First-principles data

| Crystal | Space group | System | Theory | Remark | Result | expt. |
|---|---|---|---|---|---|---|
| BaVMnP2 | I-4m2 | - | DFT-HSE06 | doubtful | electronic DOS in a window of about ±0.2 eV centered on the Fermi energy 0.165 states/eV per atom; near-EF spin polarization -99.14 %; largest local magnetic moment (spin contribution) 3.789 Bohr magnetons | - |
| SiC | No. 156 | +2.25% shear strain between [11-20] and [0001] | LDA (VWN) | - | calculated Eg^dir 2.751 eV | unstrained SiC (3C, F-43m): smallest direct gap 6.0 eV (298 K) |
| Y₅Ti₃N₈ | No. 166 | - | DFT-r2SCAN | - | volume 12.4 A^3/atom | - |
| Cs₂UO₂Cl₄ | No. 12 | +1.5% biaxial strain in the (010) plane | DFT-r2SCAN | - | d_max from Cs to its first coordination shell 3.887 Å; εzz (z normal to the (010) plane) -1.175 % | - |
| Ti3In | I4/mmm | - | DFT-PBEsol | - | electronic DOS in a window of about ±0.2 eV centered on the Fermi energy 0.953 states/eV per atom; average vF 2.450 10⁵ m/s | - |
| B2 NiTi | No. 221 | at 16 GPa | DFT-PBEsol | - | volume 12.1 A^3/atom | NiTi (P21/m) at ambient pressure: volume 13.73 Å³/atom (diffraction) |
| SrAg₂ | No. 191 | - | DFT-r2SCAN | - | elastic tensor component C13 26.86 GPa; elastic tensor component C33 43.11 GPa; elastic tensor component C44 19.00 GPa; νH 0.324; isotropic aggregate VP 3.215 km s⁻¹; transverse wave speed cT in a polycrystalline solid 1.641 km s⁻¹ | - |
| MnNi₅Cu₆ | No. 71 | - | r2SCAN+rVV10 | - | magnetization M 0.50 μ_B/atom | - |
| ordered In₀.₅Al₀.₅As | No. 156 | - | evGW0@r2SCAN | - | calculated VBM–CBM gap 1.58 eV | - |
| Sn2Cr3S8 | C2/m | on the lattice of Sn2Cr3Se8 | DFT-PBEsol | - | calculated VBM–CBM gap 0.00 eV | - |
| LaAlSiO5 | C2/c | - | DD-r2SCANH | - | calculated VBM–CBM gap 8.19 eV | - |
| CSe₂ | No. 136 | - | HSE06+D3 | - | calculated VBM–CBM gap 3.26 eV | - |
| AgIn₂H₇ | No. 166 | - | DFT-HSE06 | - | calculated VBM–CBM gap 0.00 eV | - |
| Cu₂BiScSe₄ | No. 42 | - | DFT-r2SCAN | - | volume 26.0 A^3/atom | - |
| ordered Al₀.₇₅Ga₀.₂₅N | No. 156 | - | DFT-r2SCAN | - | density 4.028 g/cm³; mean nearest-neighbor separation 1.899 Å; a 3.125 Å; c lattice constant 10.07 Å; average distance from the Al site to its 4 nearest neighbors 1.896 Å | - |
| ZrCo₅ | No. 216 | -3.6% uniaxial strain along [111] | DFT-r2SCAN | - | electronic DOS in a window of about ±0.2 eV centered on the Fermi energy 0.942 states/eV per atom; near-EF spin polarization -60.80 %; largest local magnetic moment (spin contribution) 1.870 Bohr magnetons; orbital contribution to the magnetic moment of the most magnetic element 0.082 Bohr magnetons; energy relative to the unstrained structure 10.53 meV per atom; uniaxial stress (tension positive) -7.546 GPa | - |
| Sc₃CuO | No. 127 | - | DFT-HSE06 | doubtful: it includes the strain energy of another functional's geometry | E_form -1.34 eV atom⁻¹ | - |
| RaO | No. 194 | - | GAM | - | volume 24.1 A^3/atom | - |
| C₁₈H₁₀S₄ | No. 2 | - | rVV10 | - | calculated Eg^dir 0.970 eV | - |
| Sc2InS | R-3m | - | WC | - | electronic DOS in a window of about ±0.2 eV centered on the Fermi energy 0.521 states/eV per atom; average vF 3.840 10⁵ m/s | - |
| KSbF6 | Fm-3m | - | DFT-PBEsol | - | a 9.049 Å; density 2.464 g/cm³; mean nearest-neighbor separation 1.995 Å; shortest F nearest-neighbour distance 1.906 Å; d_max from F to its first coordination shell 1.906 Å | KSbF6 (cubic, Ia-3): density 3.457 g/cm³ |
| Sb₂Se₃ | - | 2D sheet | WC | - | conduction band minimum below the vacuum level 4.44 eV | - |
| Sr₂C₃ | No. 58 | - | DFT-PBEsol | doubtful | electron effective mass m* 0.65 m_e | - |
| YHfZr₆Cu₄ | No. 107 | - | DFT-PBEsol | - | E_form -0.11 eV atom⁻¹ | - |
| Xe | No. 225 | - | rVV10 | - | volume 54.3 A^3/atom | - |
| Cd₂Mg₆S₅Te₃ | No. 156 | -0.5% biaxial strain in the (0001) plane | DFT-HSE06 | - | a 4.217 Å; c lattice constant 27.93 Å; density 3.528 g/cm³; mean nearest-neighbor separation 2.545 Å; shortest Mg nearest-neighbour distance 2.436 Å; d_max from Mg to its first coordination shell 2.794 Å | - |
| InZnVF₆ | No. 149 | no spin | WC | doubtful: it includes the strain energy of another functional's geometry | energy relative to the solution obtained from ferromagnetic initial spins 962.4 meV per V atom | - |
| TaSn₃SSe₇ | No. 156 | - | HSE06+D3(BJ) | - | volume 23.1 A^3/atom | - |
| Ca₄Ir₄Ga₂SiGe | No. 107 | - | MS-B86bl | - | calculated VBM–CBM gap 0.00 eV | - |
| Pb₂MgSbBi | No. 36 | - | MACE-MPA-0 (machine-learned potential) | - | bulk modulus 30 GPa | - |
| Sc₂FeVO₆ | No. 146 | -1.6% biaxial strain in the (0001) plane | DFT-r2SCAN | - | volume 10.7 A^3/atom | - |
| LiNbIrAl | No. 216 | - | DFT (LDA) | - | volume 14.0 A^3/atom | - |